DFT results

Crystal; Space group; Functional; Remark; Formation energy per atom [eV per atom]; observed
trigonal NiCuP₂; P3̄m1, #164; PET-OMat-S (machine-learned potential); -; -0.20; -
trigonal TiRe₃S₆Te₂; P3m1, #156; LDA; doubtful: it includes the strain energy of another functional's geometry; -0.52; -
monoclinic Sn₄S₂SeTe; C2/m, #12; LDA; -; -0.38; -
tetragonal YZnGa₃; I4mm, #107; HSE06; -; -0.45; -
ZrTiAu; Imma; OFR2; doubtful: it includes the strain energy of another functional's geometry; -0.34; -
trigonal Ta₂NbSiC₄; P3m1, #156; r²SCAN; -; -0.08; -
C15 LaRh₂; Fd3̄m, #227; rVV10; -; -0.69; -
monoclinic B₄NPAs₂; Pm, #6; vdW-DF3-opt2; doubtful: it includes the strain energy of another functional's geometry; -0.08; -
YPdSi2; R-3m; MACE-MPA-0 (machine-learned potential); -; -0.76; -
cubic CdPb₃S₄; Pm3̄m, #221; LDA; -; -0.57; -
monoclinic ordered In₀.₅Ga₀.₅Te; Cm, #8; HSE06; -; -0.35; -
Cu2GaAlTe4; I-42m; LDA; doubtful: it includes the strain energy of another functional's geometry; -0.25; -
trigonal InGeSbI₆; P312, #149; GGA-PBEsol; -; -0.54; -
monoclinic Co₂FeCu₇; Pm, #6; r²SCAN; -; 0.06; -
tetragonal Sc₄HfCd; P4/mmm, #123; PET-OMat-S (machine-learned potential); -; -0.05; -
cubic barium peroxide; Fm3̄m, #225; LDA; doubtful: a missing or small moment may come from starting with too little spin, or none; -1.31; BaO2 (I4/mmm): formation enthalpy = -634.2 kJ/mol (298 K, Kubaschewski thermochemical tables)
cubic Mo₃In; Pm3̄n, #223; PET-OMat-S (machine-learned potential); -; 0.21; -
rhombohedral Li₂CaMgCl₆; R3, #146; r²SCAN+D3(BJ); doubtful: it includes the strain energy of another functional's geometry; -2.34; -
hexagonal ZrWSi; P6̄2m, #189; r²SCAN+D3(BJ)-ATM+SOC; -; -0.58; -
BaAu3Si; I4mm; optB86b-vdW; doubtful: it includes the strain energy of another functional's geometry; -0.56; -
RhNiP; P-62m; r²SCAN; -; -0.64; -
rhombohedral KLuTe₂; R3̄m, #166; r²SCAN; -; -1.59; -
tetragonal TiRh₄Al₃; P4/mmm, #123; r²SCAN; -; -1.12; -
rhombohedral B₃AlPSb₃; R3m, #160; r²SCAN; -; 0.31; -
hexagonal BaNiCu; P6̄m2, #187; r²SCAN+rVV10; -; 0.13; -
trigonal ordered PbGe₀.₅Si₂.₅; P3m1, #156; SCAN; -; 0.36; -
orthorhombic Ca₂Mg₂Se₃S; Amm2, #38; SevenNet-0+D3(BJ) (machine-learned potential); -; -1.67; -
orthorhombic Cd₂InPN₄; Pmn2₁, #31; WC; doubtful: it includes the strain energy of another functional's geometry; -0.12; -
AuSO4; I-4; GGA-PBEsol; -; -0.79; -
TaTiVN3; P-6; GGA-PBEsol; -; -1.33; -
SnHfNb2S8; P2/m; BEEF-vdW; doubtful: it includes the strain energy of another functional's geometry; -0.98; -
Ca3ZnAl3In2; P-62m; SevenNet-0 (machine-learned potential); -; -0.33; -